Simulation summary

- SiSn (space group P-6m2), -0.8% biaxial strain in the (0001) plane: MACE-MPA-0 (machine-learned potential) strain energy per atom 1.299 meV atom⁻¹, mean in-plane stress (negative in compression) -0.952 GPa
- Hf2N (space group I41/amd): HSE06 hybrid DFT mean density of states in a window of roughly ±0.2 eV centred on E_F 0.327 states/eV per atom
- Ga2BAs3 (space group I-4m2, #119), -1.5% biaxial strain parallel to (001): HSE12 theoretical minimum direct band gap 1.629 eV
- indium tungsten oxide In6WO12 (space group R-3, #148), -3% biaxial strain parallel to (0001): r2SCAN meta-GGA frequency of the lowest Γ-point optical mode (negative values denote imaginary frequencies) 98.10 1/cm, direction-averaged optical dielectric constant 4.761, n_avg (long-wavelength limit, mean over directions) 2.182, birefringence n_∥ − n_⊥ relative to the optic axis -0.068
- zirconium indium nitride Zr6In2N (space group Fm-3m, #225): PET-OMAD-S (machine-learned potential) isotropic shear modulus μ (Hill approximation) 41.84 GPa, isotropic Young's modulus in the Voigt–Reuss–Hill (VRH) scheme 111.9 GPa, stiffness matrix element C11 152.9 GPa, stiffness matrix element C12 94.76 GPa, stiffness matrix element C44 53.39 GPa, Voigt-Reuss-Hill Poisson ratio ν_VRH 0.337
- KLiS (space group P63/mmc): DFT-LDA theoretical energy band gap 2.51 eV
- potassium bismuth sulfide (space group R3m, #160), at 3 GPa: optB88-vdW theoretical energy band gap 1.48 eV [lab value: KBiS2 (R-3m) at ambient pressure: band gap 1.55 eV (powder, diffuse reflectance)]
- intermetallic AgIrCu (space group P4/nmm, #129): OFR2 (remark: doubtful: it includes the strain energy of another functional's geometry) ΔE_f 0.25 eV atom⁻¹
- intermetallic BaAuSn (space group P6_3/mmc, #194), ε_biax = +1.5% in the (11-20) plane, all other strains zero: HSE06 hybrid DFT mean density of states in a window of roughly ±0.2 eV centred on E_F 0.825 states/eV per atom, strain energy per atom 3.745 meV atom⁻¹, mean in-plane stress (negative in compression) 1.207 GPa
- intermetallic Mg2CuAl (space group Amm2, #38): r2SCAN+SOC mean density of states in a window of roughly ±0.2 eV centred on E_F 0.299 states/eV per atom, ⟨v_F⟩ 9.260 10⁵ m/s
- Y2GaAlN4 (space group I-4), on the lattice of In2GaAlN4: GGA-PBEsol theoretical energy band gap 2.43 eV
- hafnium zirconium tin sulfide HfZrSn2S8 (space group Cm, #8): HISS (remark: doubtful: it includes the strain energy of another functional's geometry) E_mix (ref. ZrSnS4 and HfSnS4, both P3m1) 0.142 meV atom⁻¹
- RbMgAuS2 (space group Cmme): WC theoretical energy band gap 2.06 eV
- BaZrAs2O8 (space group P-3, #147): DD-r2SCANH+SOC theoretical minimum direct band gap 7.882 eV
- Sn6Si3Ge (space group R3m, #160), +1% axial strain along [11-20] at fixed cross-section: r2SCANh theoretical energy band gap 0.20 eV
- Si3C (space group P-4m2), +1.6% biaxial strain in the (001) plane, other dimensions held: GGA-PBEsol (remark: doubtful) intraband plasma frequency ω_p (E ∥ c) 1.335 eV
- MgTlBi (space group F-43m): PET-OMat-S (machine-learned potential) bulk modulus 28 GPa
- magnesium aluminate spinel (space group Fd-3m, #227), -0.8% biaxial strain parallel to (111): SCAN0 theoretical minimum direct band gap 8.508 eV
- zinc hafnium oxide Zn2HfO4 (space group C2/m, #12), ε_biax = +1% in the (010) plane, all other strains zero: mBEEF theoretical energy band gap 3.51 eV
- half-Heusler ErPtBi, in the unit cell of ErPtSb: WC theoretical energy band gap 0.00 eV
- W5MoAl2 (space group P-4m2): HSE06 hybrid DFT theoretical energy band gap 0.00 eV
- L12 VPd3, +2.4% biaxial strain parallel to (111): WC (remark: not the ground state) theoretical energy band gap 0.00 eV
- lithium barium magnesium germanide Li2BaMg2Ge2 (space group R-3m, #166): DFT-LDA ΔE_f -0.49 eV atom⁻¹
- cesium potassium indium bromide Cs2KInBr4 (space group P2/m, #10), at 6 GPa: HSE06 hybrid DFT theoretical energy band gap 3.07 eV
- intermetallic Sc2Li (space group P2_1/m, #11): mBEEF mean density of states in a window of roughly ±0.4 eV centred on E_F 1.250 states/eV per atom
- TiCrSi3C5 (space group P3m1): HSEsol net spin moment 0.20 μ_B/atom
- NbRu2Mo5 (space group I4/mmm): r2SCAN+SOC mean density of states in a window of roughly ±0.2 eV centred on E_F 1.175 states/eV per atom
- intermetallic Hf6ZrTiRh4 (space group I4mm, #107): r2SCAN meta-GGA atomic volume 18.3 Å3/atom
- BaSrLuAsO6 (space group F-43m, #216): GGA-PBEsol m_e* 0.37 m_0
- MgHg4S4Se (space group R3m), +1.6% biaxial strain in the (0001) plane, other dimensions held: r2SCAN meta-GGA theoretical energy band gap 0.15 eV
- YInSSe (space group R3m, #160): AK13 m_h* (harmonic average over directions) 0.351 m_0
- ZnAl4As4S (space group R3m, #160), +2.4% biaxial strain parallel to (0001): r2SCAN meta-GGA strain energy per atom 12.77 meV atom⁻¹, mean in-plane stress (negative in compression) 3.686 GPa